Task: estimate the PET-OMat-S (machine-learned potential) result for Hf substituting for Ta in ordered LiTa0.5Nb0.5S3 [Pmc21, #26] (1 of 4 replaced).
Answer: ΔE_sub -0.6 eV

Q: What does PBEsol+D3(BJ) give for Se substituting for P (site 1 of 5) in Ga6P5As [P3m1, #156] (1 of 15 replaced) (remark: doubtful: it includes the strain energy of another functional's geometry)?
A: The ΔE_sub is 0.8 eV.

Task: estimate the DFT (r2SCAN) result for a neutral vacancy on the Zr sublattice in ZrNbF6 [Fm-3m, #225] (cell size N_atoms = 32).
Answer: average nearest-neighbor outward relaxation at the defect site 0.222 Å and maximum host-atom displacement 0.222 Å

Task: estimate the DFT-PBEsol result for a neutral N interstitial in Ge3N4 [P31c] (28-atom cell).
Answer: total magnetic moment per cell 1 Bohr magnetons and largest local spin magnetic moment μ_spin 0.212 Bohr magnetons

Q: What does DFT-PBEsol give for ilmenite-type magnesium titanate(0001) (9.2 Å thick film)?
A: The EA is 2.3 eV.

Task: estimate the DFT-PBE result for a neutral Mg vacancy in a sheet of CaMg2I6 (27-atom cell) (remark: doubtful).
Answer: ionization potential 5.6 eV

Q: What does PBE+D3 give for the (010) surface of MgCuAl2 [Cmcm] (9.2 Å film) (remark: doubtful: the cell isn't fully relaxed)?
A: The density of states within about 0.2 eV of the Fermi energy is 0.418 states/eV per atom.

Task: estimate the DFT (LDA) result for a neutral C vacancy (next to 4 Ti) in TiSiC2 [P3m1] (under +2% of biaxial strain in the (0001) plane (on the ordered crystal's own axes), 32-atom cell).
Answer: theoretical widest band gap in the vicinity of the Fermi level 0.685 eV and theoretical energy gap between occupied and unoccupied states 0.000 eV

Q: What does DFT (r2SCAN) give for Bi substituting for Ti in Sr3HfTi2O9 [Cmmm, #65] (1 of 4 replaced)?
A: The theoretical widest band gap in the vicinity of the Fermi level is 1.249 eV and the theoretical energy gap between occupied and unoccupied states is 0.274 eV.

Q: What does hybrid DFT (HSE06) give for rutile hafnium oxide?
A: The theoretical smallest direct gap is 5.580 eV.
In experiments on HfO2 (phase not stated), the smallest direct gap is 5.9 eV.

Q: What does MACE-MPA-0+D3(BJ) (machine-learned potential) give for ordered In0.2Al0.2Ga0.6N [P2/m, #10]?
A: The compression modulus is 218 GPa.

Task: estimate the rSCAN result for AgAuPdSn(100) [Pmn21, #31] (9.4 Å thick film).
Answer: theoretical E_gap 0.0 eV

Q: What does DFT-PBEsol give for Co3Ni3Sn4TeS3 [Cm, #8]?
A: The average distance from S to its 3 nearest neighbors is 2.161 Å and the average distance from Te to its 3 nearest neighbors is 2.418 Å.

Task: estimate the vdW-DF-cx result for ZrTa2C3(10-10) [P-3m1, #164] (11.0 Å thick film).
Answer: density of states within about 0.2 eV of the Fermi energy 0.277 states/eV per atom

Q: What does DFT (LDA) give for CoNiSi4(11-20) [R-3m, #166] (3.7 Å thick film)?
A: The specific surface energy is 1.9 J/m^2.

Q: What does DFT (r2SCAN) give for ordered In0.8Ga0.2As [Cm, #8]?
A: The lattice constant a is 7.374 Å, the unit cell dimension b is 4.277 Å, the c-axis length is 17.53 Å, the mass density is 5.481 g/cm3, the mean NN distance is 2.585 Å and the average distance from In to its 4 nearest neighbors is 2.630 Å.

Task: estimate the DFT-PBE result for ordered Ga0.5Al0.5N [Pm, #6].
Answer: lattice constant a 5.483 Å, unit cell dimension b 3.166 Å, c-axis length 10.50 Å and lattice angle β of the conventional cell 100.1 deg

Task: estimate the SevenNet-l3i5+D3(BJ) (machine-learned potential) result for ordered Bi2Sn1.5Ge0.5O7 [R-3m, #166].
Answer: Voigt–Reuss–Hill shear modulus 67.74 GPa, aggregate Young's modulus Y (VRH) 179.9 GPa, highest zone-center phonon frequency of the computed cell 695.4 cm⁻¹, Poisson's ratio (Voigt–Reuss–Hill average) 0.328, polycrystalline longitudinal sound velocity 5.621 km/s and transverse sound velocity v_t of the polycrystalline aggregate 2.844 km/s

Task: estimate the PBE+D3(BJ) result for a neutral Nb-on-Mo antisite in NbMoS4 [P-6m2] (24-atom cell).
Answer: average nearest-neighbor outward relaxation at the defect site 0.029 Å and maximum host-atom displacement 0.030 Å

Q: What does revPBE+D3(BJ) give for a two-dimensional structure of beta-gallium(II) sulfide (1L nanosheet) (remark: doubtful)?
A: The electron effective mass is 0.56 m0.

Q: What does DFT (LDA) give for ilmenite-type magnesium metagermanate?
A: The cell volume per atom is 10 Å3/atom.
Experiment gives MgGeO3 (R-3) a volume of 9.67 Å³/atom (diffraction).

Task: estimate the PET-OMat-S+D3(BJ) (machine-learned potential) result for ordered In0.4Ga0.4Al0.2P [R3m, #160].
Answer: elastic stiffness c44 33.90 GPa, Poisson's ratio (Voigt–Reuss–Hill average) 0.277, H_V (empirical estimate) 5.908 GPa, polycrystalline longitudinal sound velocity 5.553 km/s, transverse sound velocity v_t of the polycrystalline aggregate 3.086 km/s and Debye temperature from elastic wave velocities 363.7 K

Q: What does DFT-PBE give for GaB3As4 [P-43m, #215]?
A: The mass density is 5.148 g/cm3, the mean NN distance is 2.171 Å, the lattice constant a is 5.061 Å, the average distance from B to its 4 nearest neighbors is 2.148 Å and the average distance from Ga to its 4 nearest neighbors is 2.335 Å.

Q: What does DFT-PBEsol give for tetrapalladium sulfide (Pd4S) [P-421c, #114]?
A: The cell volume per atom is 14 Å3/atom.